{"formula": "LiNbO3 (LN)", "sg": "Cm", "xc": "HSE", "calculated least direct gap [eV]": 3.55, "measured": "LiNbO3 (R3c): smallest direct gap 4.0 eV (single crystal, 298 K, direct transition)"}
{"formula": "Co2(CN2)3", "sg": "R-3c", "xc": "r²SCAN", "net moment [μB per atom]": 0.00}
{"formula": "AcTe", "sg": "Fm-3m", "xc": "r2SCAN+rVV10", "net moment [μB per atom]": 0.00}
{"formula": "LiErTe2", "sg": "I41/amd", "xc": "r2SCAN+rVV10", "energy of formation [eV per atom]": -1.48}
{"formula": "Mn2SiO4 (manganese(II) orthosilicate)", "sg": "I-42d", "xc": "r²SCAN", "volume [Å³ per atom]": 12.2, "measured": "Mn2SiO4 (Pnma): volume 11.62 Å³/atom (diffraction)"}
{"formula": "NaFeCr2O8", "sg": "C2/m", "xc": "r2SCAN+U", "net moment [μB per atom]": 0.00}
{"formula": "WSeS (tungsten sulfide selenide)", "sg": "R-3m", "xc": "r2SCAN+rVV10", "energy of formation [eV per atom]": -0.74}
{"formula": "CsAgF6", "sg": "R-3m", "xc": "r²SCAN", "net moment [μB per atom]": 0.00}
{"formula": "KAuSb", "sg": "P63/mmc", "xc": "r2SCAN+rVV10", "shear modulus [GPa]": 15, "Young's modulus [GPa]": 39}
{"formula": "Nb4Co5Sb5", "sg": "I-4", "xc": "GGA-PBE", "energy of formation [eV per atom]": -0.38}
{"formula": "Rb3AuHg2Pb2", "sg": "C2/m", "xc": "r2SCAN+rVV10", "net moment [μB per atom]": 0.00}
{"formula": "Ta2BTe2", "sg": "P-3m1", "xc": "r2SCAN+rVV10", "density [g/cm³]": 10.17, "energy above competing phases [meV/atom]": 59, "cohesive energy [eV/atom]": 6.16, "states at Fermi level [per eV per atom]": 0.61}